Formula	Symmetry	Case	Theory	Remark	Result	lab value
ZrNi2Si2	I4/mmm	-	WC	doubtful: it includes the strain energy of another functional's geometry	formation enthalpy -0.88 eV/atom	-
WNi2Fe	P4/mmm, No. 123	-	WC	doubtful: it includes the strain energy of another functional's geometry	formation enthalpy -0.02 eV/atom	-
InBiAsP	R3m, No. 160	superlattice with 2/2 periodicity	DFT-PBEsol	-	density of states N(E) averaged over approximately EF ± 0.4 eV 0.432 states/eV per atom	-
Co4Pt2Cu3Ni3	Pmm2	1 + 1 superlattice	SevenNet-0 (machine-learned potential)	-	bulk modulus B 190 GPa	-
MoCs2I3Br3	P3m1, No. 156	superlattice with 1/1 periodicity	PBEsol+DMFT	-	largest persistent d-electron local moment in the paramagnet 1.949 μ_B; largest unscreened (instantaneous) d-shell local moment 2.411 μ_B; quasi-particle mass in units of the bare band mass 2.858	-
SnGeSe4	I-4, No. 82	superlattice with 3/3 periodicity	evGW@r2SCAN	-	optical transition energy (median) 6.106 eV	-
NbTaN2	Pmma, No. 51	superlattice with 1/1 periodicity	r2SCAN-L	-	density of states N(E) averaged over approximately EF ± 0.4 eV 0.185 states/eV per atom	-
Rb4CuAgP2	C2/m	1 + 1 superlattice	MS-B86bl	doubtful: it includes the strain energy of another functional's geometry	formation enthalpy -0.27 eV/atom	-
Ta3Te	Pm-3n, No. 223	-	DFT-PBEsol	-	formation enthalpy 0.01 eV/atom	-
PdPtZn2O4	R-3m	1 + 1 superlattice	MACE-MPA-0 (machine-learned potential)	-	bulk modulus B 122 GPa	-
TiZrSSe3	Cm, No. 8	-	r2SCAN+D3(BJ)	-	average distance between Ti and its 6 nearest neighbours 2.535 angstrom	-
AlScCu2O4	R-3m, No. 166	superlattice with 1/1 periodicity	DFT-PBEsol	-	G_Hill 56.53 GPa; VRH Young's modulus 151.8 GPa; C11 231.5 GPa; C12 79.79 GPa; C13 108.4 GPa; C33 476.1 GPa	-
caesium tetrachloroaurate (CsAuCl4)	C2/c, No. 15	-	hybrid DFT (HSE06)	-	formation enthalpy -1.02 eV/atom	-
InIrPdCa2	Pmmn, No. 59	superlattice with 2/2 periodicity	DFT (r2SCAN)	-	formation enthalpy -0.66 eV/atom	-
hexagonal tungsten monocarbide	P-6m2, No. 187	-	DFT (LDA)	-	density of states N(E) averaged over approximately EF ± 0.4 eV 0.142 states/eV per atom	-
AlN	F-43m	-	DFT-PBEsol	-	V/N 10.5 Å³/atom	AlN (P63mc): volume 10.43 Å³/atom (diffraction)